First-principles data

Sc3Ru2Pt (space group P4/mmm)
functional: r²SCAN
crystal density: 8.839 g/cc
mean distance to the closest neighbouring atom: 2.762 Å
length of lattice vector a: 3.238 Å
length of lattice vector c: 9.536 Å
⟨dNN⟩ (Pt site, 14-fold coordination): 2.993 Å

rhombohedral cesium dichloroiodide (CsICl2) (space group R-3m)
functional: r²SCAN
mean clamped-ion dielectric constant: 3.204
long-wavelength index of refraction (isotropic average): 1.790
extraordinary minus ordinary refractive index: 0.453
expt.: refractive index 1.611 (at 589 nm, in the basal plane, grain immersion in white light)

tetragonal Zn4SnSb (space group P4/mmm)
functional: GGA-PBEsol
ρ × λ parallel to the c axis: 45.97 10⁻¹⁶ Ω m²
Poisson's ratio from the Hill-averaged bulk and shear moduli: 0.325
longitudinal wave velocity of the polycrystalline aggregate: 3.705 km s⁻¹
transverse sound velocity vt of the polycrystalline aggregate: 1.885 km s⁻¹
elastic Debye temperature θD: 227.6 K

monoclinic HgAlSBr (space group Cm)
functional: GGA-PBEsol
lowest optical phonon frequency at Γ (imaginary shown as negative): 11.83 cm^-1
mean clamped-ion dielectric constant: 5.204
long-wavelength index of refraction (isotropic average): 2.281

hexagonal diamond silicon, -1% uniaxial strain along [0001]
functional: GGA-PBEsol
remark: without LO-TO splitting
top zone-centre optical mode: 509 cm^-1
expt.: unstrained Si (4-layer polytype, P63/mmc): highest zone-centre phonon 516 cm⁻¹ (powder, Raman at room temperature)

monoclinic SbGa3Se4Te2 (space group Cm)
functional: GGA-PBEsol
formation enthalpy: -0.33 eV atom⁻¹

orthorhombic Nb3Al5 (space group Cmmm)
functional: MS2
volume per atom: 16.2 Å³ per atom

tetragonal Ti2VSi2 (space group P4/mbm)
functional: HISS
volume per atom: 14.1 Å³ per atom

orthorhombic Ca2In2I5Cl (space group Amm2)
functional: TASK
hole effective mass mh* harmonically averaged over directions: 1.391 m_e

cubic Pd7Sn (space group Fm-3m)
functional: GGA-PBEsol
formation enthalpy: -0.28 eV atom⁻¹

BaTa2As2O11 (space group R-3m)
functional: GW (G0W0 from HSE06)
calculated lowest direct bandgap: 5.246 eV

monoclinic ordered Ga0.4Al0.6P (space group C2)
functional: GGA-PBEsol
transverse sound velocity vt of the polycrystalline aggregate: 3.973 km s⁻¹
elastic Debye temperature θD: 481.9 K

cubic Ir7Zn (space group Fm-3m)
functional: r²SCAN
formation enthalpy: -0.05 eV atom⁻¹

rhombohedral Mg2SnZn2O5 (space group R3m)
functional: DFT-LDA
volume per atom: 12.6 Å³ per atom

cubic CrFeCoSi (space group F-43m)
functional: BLYP
calculated band gap: 0.00 eV

Mo2N (space group R-3m), at 8 GPa
functional: WC
volume per atom: 11.6 Å³ per atom
expt.: Mo2N (I41/amd) at ambient pressure: volume 11.76 Å³/atom (diffraction)

orthorhombic CoBiSe (space group Pmn2_1), on the lattice of CoBiTe
functional: mBEEF
density of electronic states g(E) within roughly 0.2 eV on either side of the Fermi level: 0.281 states/eV per atom

MgCdSe2 (space group P-4m2), on the lattice of MgCdS2
functional: r2SCANh
calculated band gap: 3.07 eV

trigonal ordered In0.25Al0.75Sb (space group P3m1), +3% biaxial strain in the (11-20) plane, other dimensions held
functional: HSE
lowest optical phonon frequency at Γ (imaginary shown as negative): 37.74 cm^-1

rhombohedral ordered Si0.5Ge0.125Sn0.375 (space group R3m), +2% biaxial strain in the (0001) plane, other dimensions held
functional: HSE
average in-plane stress (tensile positive): 2.791 GPa

monoclinic Pb2Mn2S3Te (space group Pm)
functional: optPBE-vdW
formation enthalpy: -0.54 eV atom⁻¹

rhombohedral Li2ReCl6 (space group R-3)
functional: GGA-PBEsol
calculated band gap: 0.93 eV

trigonal Zr2O (space group P-3m1)
functional: GGA-PBEsol
elastic constant C13: 114.8 GPa
elastic constant C33: 303.1 GPa
elastic constant C44: 86.29 GPa
Poisson's ratio from the Hill-averaged bulk and shear moduli: 0.283
longitudinal wave velocity of the polycrystalline aggregate: 6.467 km s⁻¹
transverse sound velocity vt of the polycrystalline aggregate: 3.559 km s⁻¹

tetragonal Mo5Ru (space group P4/mmm)
functional: GGA-PBEsol
volume per atom: 15.1 Å³ per atom